Calculated properties

crystal  space group  case  theory  remark  result  observed
Ca$_2$SbBr  P-6m2, hexagonal  (11-20) surface, 7.9 Å thin film  HSE06@PBE  -  calculated energy band gap 1.82 eV  -
HgSbS$_3$  -  two-dimensional (2D) nanosheet  GGA-PBEsol  -  unit cell dimension a 6.434 Å; lattice constant b 6.474 Å; mean NN distance 2.378 Å; height difference Δz between the highest and lowest atoms 5.146 Å; avg. NN distance (S) 2.359 Å  -
Cd4S3Te  Pmm2  -  PW91  -  orientationally averaged effective hole mass (harmonic average) 0.518 m₀  -
ordered Si$_{0.5}$Ge$_{0.5}$  Imm2, orthorhombic  neutral Si-site vacancy, Ge-rich limit, 32-atom supercell  RPBE  doubtful: it includes the strain energy of another functional's geometry  defect formation energy 2.33 eV  -
ordered Cd$_{0.5}$Zn$_{0.5}$Se  Cm, monoclinic  (010) surface, 8.3 Å thin film  HSE  -  electron affinity (EA) 3.62 eV  -
Ga2CS  R3m  neutral Ga vacancy (4-fold site), 28-atom cell, from the pure elements  PBE+D3(BJ)  doubtful: it includes the strain energy of another functional's geometry  defect formation energy 2.78 eV  -
brezinaite (Cr$_3$S$_4$)  C2/m, monoclinic  -  PW91  -  volume per atom 17.3 Å^3/atom  volume = 15.71 Å³/atom (diffraction)
Y2ScAlO6  -  (11-20) film, about 8 Å thick  HSEsol  -  IP 7.17 eV  -
ordered Ta$_{0.8}$Nb$_{0.2}$N  P-6m2, hexagonal  Zr at the Nb position, on 1 of 4 sublattice sites  r²SCAN  doubtful  DOS near E$_F$ (about ±0.4 eV) 0.119 states/eV per atom  -
Nb3Au  Pm-3n  -  PET-OMAD-S (machine-learned potential)  -  formation energy -0.14 eV atom⁻¹  -
BaSrTiHfO6  I-4  -  MACE-MPA-0 (machine-learned potential)  -  volume per atom 13.6 Å^3/atom  -
Y6Sc6In3Si2N13  Cm  close pair  HSEsol  -  calculated occupied-unoccupied gap 0.471 eV  -
Si  -  -  HSE06@PBE  -  calculated energy band gap 1.15 eV  band gap = 1.17 eV (0 K)
GeP  -  two-dimensional (2D) nanosheet  r²SCAN  -  electron affinity (EA) 3.96 eV  -
ordered Sr$_{0.5}$Ca$_{0.5}$Zn$_2$P$_2$  C2/m, monoclinic  (010) surface, 8.0 Å thin film  r²SCAN  -  electron affinity (EA) 2.56 eV  -
ThRu$_2$B$_2$  Fddd, orthorhombic  neutral interstitial B, 30 atoms/cell  r2SCAN+D3(BJ)  -  DOS near E$_F$ (about ±0.4 eV) 0.370 states/eV per atom  -